DFT results

Q: What does rSCAN give for BiIn₂P [P4̄m2, #115] (remark: doubtful: it includes the strain energy of another functional's geometry)?
A: The E_form is -0.15 eV atom⁻¹.

Task: estimate the PET-OMat-S (machine-learned potential) result for ordered La₄SbTe₂Se₀.₅S₀.₅ [C2/m, #12].
Answer: E_form -1.64 eV atom⁻¹

Task: estimate the PET-OMAD-S (machine-learned potential) result for ZnCaSr₄ [P4/mmm, #123].
Answer: E_form -0.04 eV atom⁻¹

Task: estimate the vdW-DF3-opt1 result for ordered Hf₁.₅Ti₀.₅BiAs [P6̄m2, #187] (remark: doubtful: it includes the strain energy of another functional's geometry).
Answer: E_form -0.66 eV atom⁻¹

Q: What does HSE06 give for BaSrPt2Sn6 [Amm2]?
A: The E_form is -0.71 eV atom⁻¹.

Q: What does optPBE-vdW give for BiSbO₄ [Cmmm, #65]?
A: The E_form is -1.43 eV atom⁻¹.

Q: What does MS-PBEl give for NiRh2S4 [Fd-3m]?
A: The E_form is -0.38 eV atom⁻¹.

Task: estimate the SCAN result for Mg2Y2O5 [P63/mmc].
Answer: E_form -3.34 eV atom⁻¹

Q: What does LDA give for BaAgPO4 [P-42c] (remark: doubtful: it includes the strain energy of another functional's geometry)?
A: The E_form is -2.26 eV atom⁻¹.

Task: estimate the rev-vdW-DF2 result for ordered InTe₀.₂₅Se₀.₂₅S₀.₅ [P1, #1].
Answer: E_form -0.48 eV atom⁻¹

Q: What does r2SCAN give for MgTi₃Zr₃Hf [P3m1, #156]?
A: The E_form is 0.09 eV atom⁻¹.

Task: estimate the vdW-DF-cx result for Cd₂MgF₆ [P3̄1m, #162] (remark: doubtful: it includes the strain energy of another functional's geometry).
Answer: E_form -2.61 eV atom⁻¹

Q: What does SCAN give for Cu₂Mg₂Ba₃As₄ [P3̄m1, #164] (remark: doubtful: it includes the strain energy of another functional's geometry)?
A: The E_form is -0.96 eV atom⁻¹.

Task: estimate the MACE-MPA-0 (machine-learned potential) result for Al₄Cu₃CoTa₄ [Amm2, #38].
Answer: E_form -0.27 eV atom⁻¹

Task: estimate the MACE-MPA-0 (machine-learned potential) result for Pd₅Ge [C2/m, #12].
Answer: E_form -0.31 eV atom⁻¹

Task: estimate the r2SCAN result for ZrNiCoSi₂ [F222, #22].
Answer: E_form -0.78 eV atom⁻¹

Q: What does SCAN give for NiCo₂TiSi₅ [P3m1, #156]?
A: The E_form is -0.49 eV atom⁻¹.

Q: What does vdW-DF-cx give for Ir2Co3 [I4/mmm] (remark: doubtful: it includes the strain energy of another functional's geometry)?
A: The E_form is 0.06 eV atom⁻¹.

Task: estimate the PBEsol result for Sn₂Y [Cmcm, #63].
Answer: E_form -0.71 eV atom⁻¹
Measurements on it find a formation enthalpy of -194.5 kJ/mol (direct isoperibol calorimetry).

Task: estimate the PBEsol result for Cu₃CaSi₂ [C2/m, #12].
Answer: E_form -0.32 eV atom⁻¹

Task: estimate the r2SCAN result for NaLa2TlTe4 [P2/m].
Answer: E_form -1.51 eV atom⁻¹

Task: estimate the PBEsol result for PbPtSr [P2₁3, #198].
Answer: E_form -0.55 eV atom⁻¹

Q: What does SOGGA give for Al₄Cu₂NiRh [Imm2, #44] (remark: doubtful: it includes the strain energy of another functional's geometry)?
A: The E_form is -0.55 eV atom⁻¹.

Q: What does r2SCAN give for AuAgCs₂S₂ [Ama2, #40] (remark: doubtful: it includes the strain energy of another functional's geometry)?
A: The E_form is -0.75 eV atom⁻¹.